DFT results

When Cl₃O₂Re (P1̄) is calculated with r²SCAN+rVV10, the mean atomic volume is 21 Å3/atom.
We ran r²SCAN+rVV10 on Sb₂SeTe (P3m1) and found that its mean atomic volume is 30 Å3/atom.
When Al₂BrClO₂ (Amm2) is calculated with r²SCAN+rVV10, the mean atomic volume is 16 Å3/atom.
We ran DFT (PBEsol) on alpha-silver metavanadate and found that its mean atomic volume is 14 Å3/atom. Measurements on it find a volume of 14.08 Å³/atom (diffraction).
When Ni₃O₁₂Sr₂Te₂ (R3) is calculated with DFT (r2SCAN), the mean atomic volume is 13 Å3/atom.
We ran hybrid DFT (HSE06) on CdHgO₂ (Cm) and found that its mean atomic volume is 16 Å3/atom. Measurements on CdHgO2 (C2/m) find a volume of 15.04 Å³/atom (diffraction).
When Ba₂F₆Mg (I4/mmm) is calculated with hybrid DFT (HSE06), the mean atomic volume is 15 Å3/atom.
We ran DFT (r2SCAN) on KTlAlF5 (P-6m2) and found that its mean atomic volume is 17 Å3/atom.
When Cu2TiTe3 (Imm2) is calculated with DFT (r2SCAN), the mean atomic volume is 27 Å3/atom. Measurements on Cu2TiTe3 (C2/m) find a volume of 22.98 Å³/atom (diffraction).
When MnNi₂Sb₂V (R3m) is calculated with DFT (r2SCAN), the mean atomic volume is 17 Å3/atom.
We ran DFT (r2SCAN) on La3NSe3 (Pnma) and found that its mean atomic volume is 27 Å3/atom.
We ran DFT (r2SCAN) on F₄MgTl₂ (I4/mmm) and found that its mean atomic volume is 16 Å3/atom.
When GeMn₃O₅ (P3̄1m) is calculated with r²SCAN+U, the mean atomic volume is 14 Å3/atom.
We ran DFT (r2SCAN) on Hf8Fe11Co4Zn (Pmm2) and found that its mean atomic volume is 14 Å3/atom.
We ran r²SCAN+rVV10 on RbNbV2O8 (Pnma) and found that its mean atomic volume is 15 Å3/atom.
We ran optB86b-vdW on Pt₂Te₃ (R3̄) and found that its mean atomic volume is 25 Å3/atom. Experimentally, Pt2Te3 (R-3m) has a volume of 23.54 Å³/atom (diffraction).